LuYAl2O6 in R32 by PET-MAD-S 1.6 (machine-learned potential) → average volume per atom 10.0 Å^3/atom
Li2HfWO6 in R3, on the lattice of Li2TiWO6 by vdW-DF-cx → hole effective mass (harmonic mean over directions) 2.215 m_e
ordered Mg0.2Zn0.8S in R3m by PBE → hole effective mass (harmonic mean over directions) 0.472 m_e, Hill-averaged shear modulus GH 28.94 GPa, Young's modulus (Voigt–Reuss–Hill average) 75.72 GPa, elastic stiffness constant C11 108.0 GPa, elastic stiffness constant C12 49.50 GPa
lithium osmate in R-3c, (0001) plane strained biaxially by -3% by r²SCAN → average volume per atom 9.5 Å^3/atom
ordered Cd0.5Hg0.5Te in P-6m2, Amm2 symmetry before relaxation by PBE+D3(BJ) → formation enthalpy -0.08 eV/atom
ordered InP0.5As0.5 in F-43m by MACE-MPA-0 (machine-learned potential) → incompressibility 60 GPa
LiMoPO5 in Pnma by SevenNet-0 (machine-learned potential) → average volume per atom 11.7 Å^3/atom
rutile TiO2 in P42/mnm, -1.5% biaxial strain in the (001) plane by PBE → minimum optical phonon frequency ω_min at the Γ point (imaginary modes negative) -47.91 cm⁻¹, mean electronic dielectric constant ε∞ 8.004, directionally averaged long-wavelength refractive index 2.829 [expt.: unstrained TiO2 (rutile, P42/mnm): electronic permittivity = 7.37 (weighted mean over directions), refractive index = 2.616 (at 589 nm, lower of two principal indices)]
TaTiN2 in P4/mmm, (001) plane strained biaxially by +2.4% by r²SCAN → DOS within ~0.2 eV of EF 0.448 states/eV per atom, mean Fermi velocity ⟨vF⟩ 8.267 10⁵ m/s, average in-plane normal stress (+ tensile, − compressive) 16.20 GPa
Cu2FeSnS4 in Fmm2, +3% biaxial strain in the (100) plane by PET-OMat-S (machine-learned potential) → average volume per atom 20.7 Å^3/atom [expt.: unstrained Cu2FeSnS4 (P-42m): volume = 19.84 Å³/atom (diffraction)]
DyTbNi2Sb2 in P63/mmc by PBE → formation enthalpy -0.82 eV/atom
HfZrNb2O8 in Amm2 by MACE-MPA-0 (machine-learned potential) (remark: without LO-TO splitting) → highest Γ-point phonon frequency 635 cm⁻¹